Computed values

In the lab, CrO2 (P42/mnm) shows a formation enthalpy of -588.66 kJ/mol, or -2.0337 eV/atom (298 K). We ran DFT-LDA on rutile CrO2 (P42/mnm) (remark: doubtful: it includes the strain energy of another functional's geometry) and found that its formation energy is -2.22 eV per atom. We ran EAM (force field) on Fe5Co4Pt (P4/mmm) (remark: doubtful: it relaxed to a cell whose proportions differ from the given one's by over 8%) and found that its volume is 11.5 Å³ per atom. In experiments on Fe2PO5 (Pnma), the ordered moment is 4.22 μB (for Fe, the larger of two iron sites, at 12.1 K). When Fe2PO5 (Imma) is calculated with r²SCAN, the density of states within about 0.4 eV of the Fermi level is 0.141 states/eV per atom and the largest spin moment on one atom is 3.899 μB. When Ti3TaCo8 (R3m) is calculated with revPBE (remark: doubtful: it includes the strain energy of another functional's geometry), the formation energy is -0.22 eV per atom. When HfZr2N3 (Immm) (biaxially strained by +1% in the (100) plane) is calculated with r²SCAN, the density of states within about 0.2 eV of the Fermi level is 0.319 states/eV per atom, the energy relative to the unstrained cell is 3.950 meV/atom and the mean in-plane stress, positive in tension is 5.096 GPa. When a free-standing 2D crystal of CdAs2SnS6 (in the unit cell of CdP2SnS6) is calculated with r²SCAN, the ionization potential is 5.70 eV. We ran PBE0@PBE on a free-standing 2D crystal of ZnGeBr6 and found that its calculated band gap is 3.25 eV. We ran r²SCAN on Fe6NiO8 (P-1) and found that its net magnetic moment is 0.08 μB per atom. We ran HSE06@PBE on Ge8SSe7 (Cm) (-1.5% [010] uniaxial strain) and found that its calculated band gap is 1.30 eV. We ran PBE+D3 on In4P3Sb (Amm2) and found that its calculated band gap is 0.00 eV. We ran PET-OMat-S+D3(BJ) (machine-learned potential) on SnGeSb4Te8 (Cm) (biaxially strained by -2.4% in the (001) plane) and found that its volume is 31.1 Å³ per atom. We ran PET-OMat-S+D3(BJ) (machine-learned potential) on Sc3In2N5 (R-3m) and found that its lowest optical phonon at the zone centre (negative if imaginary) is 84.95 cm⁻¹.